DFT results

Compound & Space group & Theory & Net magnetic moment [μB per atom] & expt. \\
\hline
MgTa3C4 & I4/mmm & PBEsol & 0.00 & - \\
rhombohedral AgAs$_{4}$O$_{6}$Br & R3m & rev-vdW-DF2 & 0.00 & - \\
KAu3Se2 & P-3m1 & r2SCAN & 0.00 & - \\
La2CoMnO6 & R-3 & r²SCAN+U & 0.60 & La2CoMnO6 (P21/c): saturation moment per atom = 0.568 μB (powder, 5 K, vibrating-sample magnetometry at 5 T) \\
monoclinic PdPS (palladium phosphide sulfide) & C2/c & PBE & 0.00 & - \\
monoclinic PNH$_{2}$F$_{2}$ & P2$_{1}$/m & r²SCAN+D4 & 0.00 & - \\
hexagonal In$_{2}$Ti$_{7}$B$_{10}$ & P$\bar{6}$m2 & PBE & 0.00 & - \\
rutile-type iron(II) fluoride & - & r2SCAN & 0.00 & FeF2 (amorphous): saturation moment per atom = 1.3 μB (film, approximate; saturated at high field, below 21 K, magnetization) \\